We ran LDA on B1 CdTe and found that its density of states within about 0.2 eV of the Fermi energy is 0.431 states/eV per atom and its average band velocity magnitude at E_F is 6.005 10⁵ m/s.

When Mg3Sb2 [Pn-3m] is calculated with r²SCAN, the E_f is -0.38 eV/atom. Experimentally, Mg3Sb2 (P-3m1) has a formation enthalpy of -240 kJ/mol (298 K, thermochemical tables).

When V2Nb3Ta2C7 [R3m] (-3% uniaxial strain along [0001]) is calculated with r²SCAN, the mean lateral strain ε_lat is 0.838 %.

We ran r²SCAN on B13C2 [R-3m] and found that its lowest optical-branch frequency at the BZ center (negative for an imaginary mode) is 389.8 cm^-1.